Q: What does HSE06 give for Na5CaBr7 in Cmcm, No. 63?
A: The calculated least direct gap is 5.34 eV, the calculated band gap with spin-orbit coupling is 5.20 eV and the calculated least direct gap with spin-orbit coupling is 5.20 eV.

Q: What does r2SCAN+U give for Ba2TiO3F in P4/nmm, No. 129?
A: The calculated least direct gap is 0.87 eV.

Q: What does HSE06 give for CsTaMoO6 in Imma, No. 74?
A: The calculated least direct gap is 3.51 eV, the calculated band gap with spin-orbit coupling is 3.45 eV and the calculated least direct gap with spin-orbit coupling is 3.50 eV.

Task: estimate the r2SCAN+U result for Mg3Ni3PtO8 in R-3m, No. 166.
Answer: calculated least direct gap 3.00 eV and calculated band gap with spin-orbit coupling 2.79 eV

Q: What does HSE06 give for SnSe in P21/m?
A: The calculated least direct gap is 1.07 eV, the calculated band gap with spin-orbit coupling is 0.56 eV and the calculated least direct gap with spin-orbit coupling is 1.01 eV.
When SnSe (orthorhombic (GeS-type, Pnma)) is measured, the smallest direct gap is 1.07 eV (single crystal, 20 K, photoreflectance). When SnSe (orthorhombic distorted rocksalt) is measured, the band gap is 0.9 eV.

Task: estimate the r²SCAN result for Cu2MgF6 in Pnnm, No. 58.
Answer: calculated least direct gap 1.43 eV

Task: estimate the HSE06 result for C14H17IO3 in P-1, No. 2.
Answer: calculated least direct gap 4.88 eV, calculated band gap with spin-orbit coupling 4.85 eV and calculated least direct gap with spin-orbit coupling 4.85 eV

Task: estimate the r2SCAN+rVV10 result for Rb5P4 in C2/m, No. 12.
Answer: calculated least direct gap 0.44 eV